Calculated properties

Sc3Cu2Zn (No. 164), neutral copper vacancy defect (site 3 of 3), 36-atom simulation cell, with respect to the elemental phases / DFT (r2SCAN) / formation energy: 1.36 eV
ordered InAs0.75Sb0.25 (No. 115), neutral antimony vacancy defect, 32-atom simulation cell, with respect to the elemental phases / DFT (r2SCAN) (remark: doubtful) / formation energy: 2.43 eV
Ti6In2N, slab cut parallel to the (111) plane, ca. 10 Å thick, in the ordered crystal's own setting / DFT (r2SCAN) / density of electronic states g(E) within roughly 0.2 eV on either side of the Fermi level: 1.199 states/eV per atom
Ba2HFBr2 (No. 115) / hybrid DFT (HSE06) / theoretical largest energy gap near the Fermi level: 4.920 eV / theoretical HOMO-LUMO energy gap ΔEHL: 4.920 eV
EuAgP (P63/mmc), neutral P vacancy, 24-atom cell / DFT (PBEsol) / mean radial displacement of the defect's first coordination shell (positive outward): -0.152 angstrom / displacement d_max of the most displaced host atom: 0.152 angstrom
TaW3S3Se5 (No. 6), neutral sulfur vacancy defect (site 1 of 3), 24-atom simulation cell, with respect to the elemental phases / DFT (LDA) (remark: doubtful: it includes the strain energy of another functional's geometry) / formation energy: 3.74 eV
GaTaO4 (No. 12), (001)-oriented surface, film 19.1 angstroms in thickness / hybrid DFT (HSE06) / theoretical bandgap energy: 5.20 eV; vs measured: bulk GaTaO4 (P2/c): band gap 4.61 eV (powder, diffuse reflectance)
Ti2Sn3Se10 (P-1), Sb substituting for Sn (site 2 of 2), 1 in 6 / PET-OMat-S (machine-learned potential) (remark: doubtful: it includes the strain energy of another functional's geometry) / substitution energy E_sub: 0.27 eV